Simulation summary

| formula | symmetry | experiment | functional | atomic volume [A^3/atom] |
|---|---|---|---|---|
| monoclinic nickel diphosphide | C2/c | volume = 14.59 Å³/atom (diffraction) | LAK | 15.5 |
| bcc iron | Im$\bar{3}$m | volume = 11.76 Å³/atom (298 K, diffraction) | r²SCAN | 11.7 |
| Sn$_{4}$As$_{3}$ | R$\bar{3}$m | volume = 24.76 Å³/atom (diffraction) | r2SCAN+rVV10 | 24.9 |
| L21 Co$_{2}$TiSn | - | volume = 13.91 Å³/atom (diffraction) | LDA | 13.1 |
| wurtzite cadmium selenide | - | volume = 28.05 Å³/atom (diffraction) | r2SCAN-L | 29.2 |
| AlB2-type hafnium diboride | P6/mmm | volume = 9.90 Å³/atom (diffraction) | vdW-DF3-opt2 | 9.9 |
| dicopper tin trisulfide | Cc | volume = 20.11 Å³/atom (diffraction) | r2SCANh | 20.0 |
| magnesite (magnesium carbonate) | R$\bar{3}$c | volume = 9.30 Å³/atom (diffraction) | AM05 | 9.4 |